First-principles data

formula & symmetry & theory & remark & ω$_{max}$(Γ) [cm^-1] & observed \\
\hline
Cs$_{4}$Cu$_{3}$Cd$_{5}$Sb$_{15}$ & R3 & r²SCAN+rVV10 & without LO-TO splitting & 198 & - \\
NaMgPO$_{4}$ & Pnma & r²SCAN+rVV10 & without LO-TO splitting & 1139 & - \\
orthorhombic HgO & - & DFT-PBEsol & without LO-TO splitting & 589 & - \\
natrotantite (Na$_{2}$Ta$_{4}$O$_{11}$) & - & DFT-r2SCAN & without LO-TO splitting & 893 & - \\
KAuPo$_{2}$ & P4/mbm & r²SCAN+rVV10 & without LO-TO splitting & 153 & - \\
Sn$_{2}$TeI$_{2}$ & P-3m1 & DFT-r2SCAN & without LO-TO splitting & 138 & - \\
Zn$_{2}$Si$_{2}$O$_{3}$(BO$_{3}$)$_{2}$ & P-4 & r²SCAN+rVV10 & without LO-TO splitting & 1488 & - \\
KHfF5 & Cmcm & DFT-r2SCAN & without LO-TO splitting & 597 & - \\
PbLa$_{2}$Se$_{4}$ & I-42d & r²SCAN+rVV10 & without LO-TO splitting & 172 & - \\
mixed-valence perovskite CsAuBr3 & - & r²SCAN+rVV10 & without LO-TO splitting & 235 & - \\
zinc-blende GaAs & F-43m & DFT-r2SCAN & without LO-TO splitting & 265 & highest zone-centre phonon = 269.1 cm⁻¹ (polycrystal, 295 K, micro-Raman) \\
rutile GeO$_{2}$ & - & DFT-r2SCAN & without LO-TO splitting & 855 & highest zone-centre phonon = 870 cm⁻¹ (rutile, single crystal, nonpolarized backscattering Raman) \\
defect chalcopyrite ZnGa$_{2}$Se$_{4}$ & I-4 & r²SCAN+rVV10 & without LO-TO splitting & 259 & highest zone-centre phonon = 259 cm⁻¹ (room-temperature Raman) \\
CsVTeO$_{6}$ & Ima2 & DFT-r2SCAN & without LO-TO splitting & 1000 & - \\
CsLiHfSe3 & Cmcm & DFT-r2SCAN & without LO-TO splitting & 451 & - \\
beta-UO$_{2}$(SO$_{4}$) & - & DFT-r2SCAN & without LO-TO splitting & 1230 & - \\